Calculated properties

LDA run on Ni₂PtCuAl₂ (P-4m2, no. 115), P = 20 GPa finished: cell volume per atom = 13.1 A^3/atom
r2SCAN run on Y4Sb2Te3 (P-43m) finished: cell volume per atom = 41.1 A^3/atom
PBE run on MnAs₂O₆ (P-31m, no. 162), uniaxial strain ε = -1.6% along [11-20] finished: cell volume per atom = 10.8 A^3/atom
PBEsol run on BiSbTe₃, nanosheet, under an in-plane biaxial strain of -3% finished: direction-averaged hole mass mh (harmonic mean) = 0.222 m0, E(ε) − E(0) = 14.26 meV per atom, mean in-plane stress (σxx + σyy)/2 (negative in compression) = -2.510 N/m
PBEsol run on LaNi₂Zn (P6₃/mmc, no. 194), (0001) biaxial strain, ε = -2.4% finished: near-Fermi-level density of states (DOS, window half-width ≈ 0.4 eV) = 0.608 states/eV per atom, E(ε) − E(0) = 11.55 meV per atom, direction-averaged in-plane stress σip (positive for tension) = -5.059 GPa
PET-OMAD-S (machine-learned potential) run on Hg₇SeSTe₅ (Cm, no. 8), (001) biaxial strain, ε = +0.75% finished: E(ε) − E(0) = 0.802 meV per atom, direction-averaged in-plane stress σip (positive for tension) = 0.523 GPa
r2SCAN run on rutile NiF2 (P42/mnm) finished: lattice parameter a = 4.644 Å, lattice parameter c = 3.063 Å, crystallographic density Dx = 4.861 g/cm³, mean nearest-neighbour (NN) spacing = 1.989 Å; vs measured: a = 4.65, c = 3.083 Å (rutile), density 4.72 g/cm³ (pycnometry in benzene)
PBEsol run on ε-iron finished: softest optical mode frequency at q = 0 (negative if unstable) = 245.5 cm^-1
r2SCAN+D3(BJ) run on La₂GeBr₂ (R-3m, no. 166) finished: second-order elastic constant C33 = 24.56 GPa, second-order elastic constant C44 = 9.80 GPa, Poisson's ratio from the Hill-averaged bulk and shear moduli = 0.249
MACE-MPA-0+D3(BJ) (machine-learned potential) run on In₄TeSe₂S (P3m1, no. 156) (remark: without LO-TO splitting) finished: highest Γ-point phonon frequency = 253 cm^-1
PBEsol run on Ni₃Ag₃Bi₂ (Pm, no. 6) finished: cell volume per atom = 17.0 A^3/atom
PBEsol run on Ta₂O₅ (tantala) (Pmm2, no. 25) finished: direction-averaged hole mass mh (harmonic mean) = 1.839 m0
PBEsol run on V₆GaGe (Pm-3, no. 200), (001) biaxial strain, ε = -1% finished: near-Fermi-level density of states (DOS, window half-width ≈ 0.2 eV) = 1.588 states/eV per atom, max. atomic spin moment ms = 0.000 μB, E(ε) − E(0) = 0.866 meV per atom, direction-averaged in-plane stress σip (positive for tension) = -1.616 GPa
LDA run on Y₂GaP₃ (P-6m2, no. 187), lattice fixed to that of Sc₂GaP₃ finished: near-Fermi-level density of states (DOS, window half-width ≈ 0.2 eV) = 0.485 states/eV per atom
PBE run on rock-salt indium nitride (Fm-3m, no. 225), lattice fixed to that of ScN finished: Poisson's ratio from the Hill-averaged bulk and shear moduli = 0.291, polycrystalline longitudinal sound velocity = 7.211 km/s, isotropic aggregate VS = 3.915 km/s, ΘD (elastic) = 576.6 K; vs measured: unstrained InN (P63mc): Debye temperature 660 K (298 K)
PBE run on Ba2FeNbO6 (Amm2), +0.8% biaxial strain in the (001) plane finished: lattice parameter a = 8.489 Å, lattice parameter b = 5.752 Å, lattice parameter c = 5.683 Å, crystallographic density Dx = 6.216 g/cm³, mean nearest-neighbour (NN) spacing = 2.144 Å, minimum distance from Nb to its nearest neighbors = 1.951 Å
revTPSS run on PbZrO₃ (PZO) (Pm-3m, no. 221), P = 5 GPa finished: cell volume per atom = 14.0 A^3/atom; vs measured: PbZrO3 (Pbam) at ambient pressure: volume 14.25 Å³/atom (300 K, diffraction)
WC run on MnP-type platinum silicide, (001) biaxial strain, ε = -1% finished: computed E_gap = 0.00 eV; vs measured: unstrained PtSi (B31, Pnma): band gap 0 eV (a metal, no gap)
GW (G0W0@LDA) run on 3C-gallium phosphide finished: computed E_gap = 2.27 eV; vs measured: band gap 2.26 eV (cubic, 300 K)
HSE06@PBE run on KLiZnS2 (I-4m2) finished: computed lowest direct bandgap = 3.738 eV
LDA run on Mn2AsPS6, sheet, +6% biaxial strain in its plane (remark: doubtful: the gap is so narrow that the bands may be crossed or inverted) finished: computed E_gap = 0.12 eV
PET-OMat-S (machine-learned potential) run on ZrNbCN (P4/mmm, no. 123), (001) biaxial strain, ε = +0.5% finished: cell volume per atom = 12.0 A^3/atom
PBE+D3(BJ) run on zinc-blende GaN (F-43m), +1.5% biaxial strain in the (001) plane, other dimensions held finished: computed E_gap = 1.33 eV; vs measured: unstrained GaN (zincblende, F-43m): band gap 3.23 eV (298 K)
r2SCAN run on PbTeO3 (P21/m), -2% uniaxial strain along [010] finished: longest Pb–X distance (X = first-shell neighbor) = 2.738 Å, average transverse strain = 0.686 %
r2SCAN run on ScGa4Al3N8 (Pm), -3% uniaxial strain along [100] finished: longest Sc–X distance (X = first-shell neighbor) = 2.116 Å, average transverse strain = 0.812 %
PBE run on nickeline (nickel arsenide) finished: near-Fermi-level density of states (DOS, window half-width ≈ 0.2 eV) = 0.599 states/eV per atom, Fermi velocity averaged over the Fermi surface = 5.294 10⁵ m/s, Drude plasma energy ħω_p averaged over directions = 6.381 eV, ωp (basal plane) = 6.346 eV, c-axis Drude plasma frequency = 6.450 eV, directionally averaged resistivity–mean free path product = 8.164 10⁻¹⁶ Ω m²
PBE run on Nb₃S₄Se₂, nanosheet (remark: doubtful) finished: work function Φ = 5.94 eV
PBE0@PBE run on Ga₂TeSe (R3m, no. 160), uniaxial strain ∥ [1-100]: +2.25%, transverse dimensions constant (remark: doubtful: the step to a band edge, which was taken from another method's bands, may not hold here) finished: computed lowest direct bandgap = 0.940 eV; vs measured: GaTe0.5Se0.5 (alloy, monoclinic, C2/m): band gap 1.8 eV (nanostructure, photoluminescence)
PBEsol run on Ga₂AlN₃ (P3m1, no. 156), uniaxial strain ε = +0.8% along [0001] finished: average transverse strain = -0.134 %
r2SCAN run on TaIrO₄ (P2₁/c, no. 14) finished: computed lowest direct bandgap = 1.056 eV
PET-OMAD-S (machine-learned potential) run on B6As (R-3m) finished: cell volume per atom = 9.2 A^3/atom
PBEsol run on Ga4P3Sb (Amm2), +1% uniaxial strain along [100] finished: cell volume per atom = 22.6 A^3/atom